DFT results

Calculations on GaAlBAs3 in P3m1 with PET-MAD-S 1.6 (machine-learned potential) yield a Voigt–Reuss–Hill shear modulus of 53.54 GPa, an isotropic Young's modulus in the Voigt–Reuss–Hill (VRH) scheme of 131.6 GPa, an elastic stiffness coefficient c11 of 149.0 GPa, an elastic stiffness coefficient c12 of 46.30 GPa, an elastic stiffness coefficient c13 of 33.33 GPa and an elastic stiffness coefficient c33 of 208.0 GPa.

With PBE+U, we obtain for Mn4O3F5 in Imm2 a largest atomic spin magnetic moment of 4.350 Bohr magnetons.

With GGA-PBEsol, we obtain for Ga2AlInAs3Sb in Pmm2 (-4.5% biaxial strain in the (010) plane) an a-axis lattice constant of 3.956 Å, a lattice constant b of 8.672 Å, a unit-cell edge length c of 5.614 Å, a calculated density of 5.413 g/cc, a mean nearest-neighbour (NN) spacing of 2.471 Å and a distance from aluminum to the closest atom in its first coordination shell of 2.418 Å.

With r²SCAN, we obtain for AgAl3 in Cmmm a volume of 16.3 Å3/atom.

With GGA-PBE, we obtain for titanium orthosilicate in Ima2 (at 3 GPa) (remark: doubtful) a me* of 7.43 m₀.

With GGA-PBE, we obtain for GeSi2O6 in C2 (+1% biaxial strain in the (001) plane) a maximum first-shell bond length around germanium of 1.755 Å and a (001) out-of-plane strain of -0.431 %.

With GGA-PBE, we obtain for HfGeSi4N8 in I-4 (-4.5% biaxial strain in the (001) plane, other dimensions held) a computed direct gap Eg,dir of 3.081 eV.

With GGA-PBE, we obtain for wurtzite indium(III) arsenide (-2% uniaxial strain along [1-100]) an a-axis lattice constant of 4.312 Å, a unit-cell edge length c of 7.197 Å, a calculated density of 5.364 g/cc, a mean nearest-neighbour (NN) spacing of 2.660 Å, a distance from arsenic to the closest atom in its first coordination shell of 2.660 Å and a maximum first-shell bond length around arsenic of 2.685 Å. Measurements on unstrained InAs (sphalerite, F-43m) find a density of 5.66 g/cm³. Measurements on unstrained InAs (wurtzite, P63mc) find a = 4.274 Å.

Calculations on LaRhGe3 in I4mm with SevenNet-0 (machine-learned potential) yield a formation enthalpy of -0.77 eV/atom.

With GGA-PBEsol, we obtain for Pb4SnSe5 in I4/mmm (+2.25% shear strain between [100] and [001]) a strain energy per atom of 0.743 meV atom⁻¹ and a tangential stress of 0.380 GPa.

With DFT-LDA, we obtain for indium monotelluride in R3m (remark: doubtful: it includes the strain energy of another functional's geometry) a formation enthalpy of -0.27 eV/atom. Experimentally, InTe (I4/mcm) has a formation enthalpy of -17.2 kcal/mol (298 K).

Calculations on NbMnCoAl in F-43m with DFT-LDA (remark: doubtful: the gap is so narrow that the bands may be crossed or inverted) yield a computed band gap of 0.02 eV.

With GGA-PBE, we obtain for In5AlAs6 in Immm (on the lattice of In5AlSb6) a computed band gap of 0.00 eV.

With SCAN, we obtain for scandium aluminate in I4/mcm a computed band gap of 3.21 eV.

With r²SCAN, we obtain for TiNb2TaO8 in Pm (+1.6% biaxial strain in the (010) plane) an a-axis lattice constant of 4.906 Å, a lattice constant b of 2.920 Å, a unit-cell edge length c of 9.842 Å, a calculated density of 6.391 g/cc, a mean nearest-neighbour (NN) spacing of 1.975 Å and a distance from tantalum to the closest atom in its first coordination shell of 1.991 Å.

With r²SCAN, we obtain for ilmenite potassium metaantimonate a volume of 15.4 Å3/atom. In the lab, it shows a volume of 15.11 Å³/atom (diffraction).

Calculations on ZnCdSi2O6 in Cm (+0.75% biaxial strain in the (010) plane) with GGA-PBEsol yield a volume of 9.7 Å3/atom.

Calculations on SiGe in P3m1 (at 4 GPa) with HSE yield a computed direct gap Eg,dir of 1.274 eV.

Calculations on InGaAsSb in R3m with mBJ yield a computed direct gap Eg,dir of 0.339 eV.

With GGA-PBEsol, we obtain for B2 HfRu in Pm-3m a bulk modulus B0 of 213 GPa.

Calculations on a free-standing 2D crystal of In6TeSSe4 (+3.2% uniaxial strain in its plane, at right angles to a shortest lattice vector) with r²SCAN (remark: doubtful) yield an IP of 6.02 eV.

With Stillinger-Weber (force field), we obtain for Cd3S2Se in P3m1 (+1% uniaxial strain along [0001]) a strain energy per atom of 0.863 meV atom⁻¹ and a uniaxial stress σ (positive in tension) of 1.047 GPa.

With WC, we obtain for Y2ScInN4 in R3m a me* of 0.35 m₀.

Calculations on CdZn3S4 in P3m1 (+2.4% uniaxial strain along [1-100], other dimensions held) with HSE06@PBE yield a computed band gap of 2.59 eV. Experiment gives Cd0.25Zn0.75S (alloy, P63mc) a band gap of 3.2 eV (film, optical absorption).